formula; space group; case; method; remark; result; experiment
PdAu7; Fm-3m; -; MS-PBEl; -; formation energy -0.05 eV per atom; -
CuLaP; P6_3/mmc, #194; -; SevenNet-0 (machine-learned potential); -; bulk modulus 83 GPa; -
CrB-type BV; -; -; r²SCAN; -; "density 5.703 g/cm³; mean distance to the nearest neighbour 2.007 Å; lattice constant a 3.034 Å; lattice constant b 8.011 Å; lattice constant c 2.959 Å; mean distance from the V site to its 7 nearest neighbours 2.251 Å"; density = 5.6 g/cm³ (specific gravity), a = 3.06, b = 8.048, c = 2.972 Å (on the paper's own axes)
AuBr2Rb3; I4/mmm, #139; -; HSE06; -; formation energy -1.35 eV per atom; -
Pb2SSnTe2; P3m1, #156; under 1.5 GPa pressure; HSE06; -; calculated band gap 0.65 eV; -
zinc-blende InP; F-43m; -2% biaxial strain in the (110) plane; PBEsol; -; lowest optical phonon at the zone centre (negative if imaginary) 302.7 cm⁻¹; -
Rh5Pb; R32; -; MACE-MPA-0 (machine-learned potential); without LO-TO splitting; highest zone-center phonon 172 cm⁻¹; -
ordered Mg0.25Hg0.25Zn0.25Cd0.25Te; Cm, #8; -; GLLB-SC; -; hole mass (harmonic mean over directions) 0.230 m_e; -
ordered Mg0.5Cd0.5Se; Cm, #8; -; WC; -; formation energy -0.92 eV per atom; -
HfZrMo3Cr; R3m; -; PBEsol+DMFT; -; "largest lasting moment of a d shell in the paramagnet 0.245 μB; largest instantaneous moment of a d shell 2.089 μB; mass enhancement of the quasiparticles 1.145"; -
AuCl3Cs4; Pm-3m, #221; -; LDA; -; volume 38.7 Å³ per atom; -
ordered Cd0.75Hg0.25S0.25Te0.75; R3m, #160; -; LDA; -; volume 31.2 Å³ per atom; -
P2ScY; P4/mmm, #123; -; r²SCAN+rVV10; -; energy of mixing from ScP and YP in the Fm-3m structure 52.33 meV/atom; -
Cs2F5OV; I4mm, #107; -; DD-RSH-CAM+SOC; -; calculated smallest direct gap 8.682 eV; -
PdCuS2; Pmna; -; HSE06; -; calculated band gap 0.00 eV; -
AgPt4Ti5; Pmmm, #47; -; PBEsol; -; bulk modulus 195 GPa; -
AlSe4W; Cmmm, #65; -; PBEsol; -; volume 21.8 Å³ per atom; -
AgIn2Ti2Zr; I4/mmm, #139; -; r²SCAN; -; "density 7.544 g/cm³; mean distance to the nearest neighbour 2.976 Å; lattice constant a 4.247 Å; lattice constant c 25.60 Å; mean distance from the Ag site to its 12 nearest neighbours 2.976 Å"; -
Ti3Pt; Pm-3n; +1% biaxial strain in the (111) plane; HSEsol+SOC; -; calculated band gap 0.00 eV; unstrained Ti3Pt (A15, Pm-3n): band gap = 0 eV (a metal, no gap)
Ni4PbSc; Cmmm, #65; -; HSE06; -; lowest optical phonon at the zone centre (negative if imaginary) -44.88 cm⁻¹; -
AgAsO4Zn; Cmcm, #63; -; r²SCAN+D3(BJ); doubtful; hole mass (harmonic mean over directions) 3.244 m_e; -
BrClLuS2Sc; Pmm2, #25; -; SevenNet-l3i5+D3(BJ) (machine-learned potential); -; lowest optical phonon at the zone centre (negative if imaginary) 55.95 cm⁻¹; -
NiAs-type IrSn; -; +1% biaxial strain parallel to (11-20); optB88-vdW; -; calculated band gap 0.00 eV; -
CMo3NNb; Imm2, #44; -; r²SCAN; -; "density 9.073 g/cm³; mean distance to the nearest neighbour 2.107 Å; lattice constant a 4.298 Å; lattice constant b 4.314 Å; lattice constant c 8.031 Å; mean distance from the Nb site to its 3 nearest neighbours 2.152 Å"; -